Calculated properties

We ran PBE on zircon gadolinium orthovanadate and found that its unit-cell edge length a is 7.280 angstrom, its unit-cell edge length c is 6.378 angstrom, its calculated density is 5.349 g/cm³, its avg. NN distance rNN is 1.831 angstrom, its shortest O–neighbor distance in the first coordination shell is 1.724 angstrom and its distance from oxygen to the furthest atom in its first coordination sphere is 1.724 angstrom. In the lab, it shows a = 7.19, c = 6.33 Å (diffraction) and a density of 5.47 g/cm³ (single crystal).
When Ba2SrTi3O9 (Cmmm, orthorhombic) (-2% equibiaxial strain in (001)) is calculated with PBEsol, the mean atomic volume is 12 Å³/atom.
When K3ScF2Cl4 (I4/mmm) is calculated with r2SCAN, the mean atomic volume is 36 Å³/atom.
When GaAl3N4 (P-43m) (-3% biaxial strain in the (001) plane) is calculated with HSE06@PBE, the computed min. direct gap is 4.527 eV. Experimentally, Al0.75Ga0.25N (alloy, wurtzite, P63mc) has a band gap of 5.25 eV (film, 300 K, deep-UV photoluminescence).